Calculated properties

Q: What does DFT-r2SCAN give for La5Ni2Au2 in Cmce?
A: The cell volume per atom is 26.7 Å3/atom.

Q: What does DFT-r2SCAN give for tetragonal palladium tin germanide Pd5SnGe in P4/mmm, no. 123?
A: The cell volume per atom is 16.1 Å3/atom.

Q: What does r2SCAN+rVV10 give for monoclinic sodium thallium indium iodide NaTl2InI4 in P2/m, no. 10?
A: The cell volume per atom is 39.5 Å3/atom.

Q: What does r2SCAN+rVV10 give for monoclinic thallium cadmium neptunium sulfide Tl2CdNpS4 in P2/m, no. 10?
A: The cell volume per atom is 25.1 Å3/atom.

Task: estimate the DFT-r2SCAN result for monoclinic zirconium aluminum sulfide Zr4Al2S in C2/m, no. 12.
Answer: cell volume per atom 20.0 Å3/atom

Q: What does DFT-r2SCAN give for monoclinic Cu5Zn intermetallic in C2/m, no. 12?
A: The cell volume per atom is 11.8 Å3/atom.

Task: estimate the DFT-r2SCAN result for rhombohedral Mg3ZrRh4 intermetallic in R-3m, no. 166.
Answer: cell volume per atom 15.5 Å3/atom

Q: What does DFT-r2SCAN give for orthorhombic Fe5Ni6Pd intermetallic in Cmmm, no. 65?
A: The cell volume per atom is 11.5 Å3/atom.

Task: estimate the DFT-r2SCAN result for Y6CS5 in C2/m.
Answer: cell volume per atom 20.5 Å3/atom

Task: estimate the r2SCAN+U result for cubic copper magnesium manganese oxide Cu2MgMn3O8 in P4332, no. 212.
Answer: cell volume per atom 10.2 Å3/atom

Q: What does r2SCAN+rVV10 give for monoclinic Ac4N2Se2S in C2/m, no. 12?
A: The cell volume per atom is 26.9 Å3/atom.

Task: estimate the DFT-r2SCAN result for orthorhombic Sc2Ru2In intermetallic in Immm, no. 71.
Answer: cell volume per atom 18.8 Å3/atom

Task: estimate the DFT-r2SCAN result for orthorhombic scandium telluride Sc7Te in Cmcm, no. 63.
Answer: cell volume per atom 24.4 Å3/atom

Task: estimate the DFT-r2SCAN result for tetragonal LaGa2Al6 intermetallic in P4/mmm, no. 123.
Answer: cell volume per atom 18.4 Å3/atom

Q: What does DFT-r2SCAN give for MoPd9Zn2 in P4/mmm?
A: The cell volume per atom is 14.7 Å3/atom.

Task: estimate the r2SCAN+rVV10 result for monoclinic potassium silver plutonium selenide K2Ag2PuSe4 in C2/m, no. 12.
Answer: cell volume per atom 26.3 Å3/atom

Task: estimate the DFT-r2SCAN result for triclinic Mo4La3O16F in P-1, no. 2.
Answer: cell volume per atom 15.5 Å3/atom

Q: What does DFT-r2SCAN give for orthorhombic sodium barium niobium oxide Na2BaNb2O7 in Imm2, no. 44?
A: The cell volume per atom is 13.6 Å3/atom.

Task: estimate the r2SCAN+U result for rhombohedral barium manganese molybdenum oxide BaMnMo2O8 in R-3, no. 148.
Answer: cell volume per atom 14.8 Å3/atom

Task: estimate the r2SCAN+rVV10 result for monoclinic La6AsP2Se3 in C2/m, no. 12.
Answer: cell volume per atom 28.2 Å3/atom

Task: estimate the DFT-r2SCAN result for NaAlSi3O8 in P-1.
Answer: cell volume per atom 12.7 Å3/atom
In the lab, it shows a volume of 12.77 Å³/atom (diffraction).

Q: What does r2SCAN+rVV10 give for GeSi2Se6 in C2/c?
A: The cell volume per atom is 26.0 Å3/atom.

Q: What does DFT-r2SCAN give for orthorhombic hafnium titanium silicide HfTi2Si in Cmcm, no. 63?
A: The cell volume per atom is 17.4 Å3/atom.

Task: estimate the DFT-r2SCAN result for tetragonal TaRhPt2 intermetallic in P4/mmm, no. 123.
Answer: cell volume per atom 15.2 Å3/atom

Q: What does r2SCAN+U+rVV10 give for trigonal potassium indium vanadium chloride K3InV2Cl9 in P-3m1, no. 164?
A: The cell volume per atom is 28.0 Å3/atom.

Task: estimate the DFT-r2SCAN result for tetragonal ZrTiMoRh intermetallic in P4mm, no. 99.
Answer: cell volume per atom 16.6 Å3/atom

Task: estimate the DFT-r2SCAN result for orthorhombic Y5O4F7 in Aea2, no. 41.
Answer: cell volume per atom 13.0 Å3/atom

Task: estimate the r2SCAN+rVV10 result for monoclinic NaCs2BAs2 in C2/m, no. 12.
Answer: cell volume per atom 33.4 Å3/atom

Task: estimate the DFT-r2SCAN result for cubic Ga3Na4Si3O12Br in P-43n, no. 218.
Answer: cell volume per atom 15.8 Å3/atom

Q: What does r2SCAN+U give for tapiolite-(Mn) (Ta2MnO6)?
A: The cell volume per atom is 11.8 Å3/atom.
As measured, Ta2MnO6 (Pbcn) has a volume of 11.71 Å³/atom (diffraction).

Task: estimate the DFT-r2SCAN result for cubic Al in P4132, no. 213.
Answer: cell volume per atom 16.4 Å3/atom
Measurements on Al (Fm-3m) find a volume of 16.41 Å³/atom (diffraction).

Task: estimate the DFT-r2SCAN result for triclinic nickel tin phosphide Ni10Sn5P3 in P-1, no. 2.
Answer: cell volume per atom 14.3 Å3/atom